Within r²SCAN+rVV10, CsIn4Br5 (I4/mmm, no. 139) is found to have a centre of gravity of the occupied Br 4p states with respect to the top of the valence band of -2.75 eV.

Within r2SCAN, TaVB2 (Amm2, no. 38) is found to have a Ta 5d PDOS at EF (states/eV/Ta atom) of 0.28, a V 3d PDOS at EF (states/eV/V atom) of 0.62 and a B 2p PDOS at EF (states/eV/B atom) of 0.038.

Within r2SCAN, La3Pd2Sn3 (Cmcm, no. 63) is found to have a Re εr at 633 nm wavelength of 3.9 and an imaginary part of the relative permittivity at 633 nm of 18.

Within r²SCAN+rVV10 shifted to the HSE06 gap, Rb3K3MgBr8 (R-3m) is found to have a static index of refraction (electronic only) of 1.60, a high-frequency dielectric constant ε∞ of 2.56, a n(589 nm) of 1.62, an optical anisotropy Δn in the long-wavelength limit of 0.004, a birefringence at 589 nm of 0.004 and an Abbe number of 38.

Heusler ScPd2Pb was studied in r2SCAN, where its DOS at the Fermi level (SOC included) equals 0.44 per eV per atom.

In the lab, HoFe2Ge2 (I4/mmm) shows a band gap of 0 eV (metallic, no gap). Within r2SCAN, HoFe2Ge2 (I4/mmm) (remark: 4f levels left out) is found to have a computed band gap Eg of 0.00 eV.

RbAg3Se2 (C2/m, no. 12) was studied in r2SCAN, where its effective hole mass parallel to b equals 0.27 m0, its hole effective mass at 6° from the normal to the ab plane equals 3.4 m0 and its mh* (6° from a) equals 5.9 m0.

Within r2SCAN, the 193Ir Mössbauer spectrum of Nb3Rh2Ir3 (Immm, no. 71) is found to have an average isomer shift relative to Ir metal of 1.04 mm/s.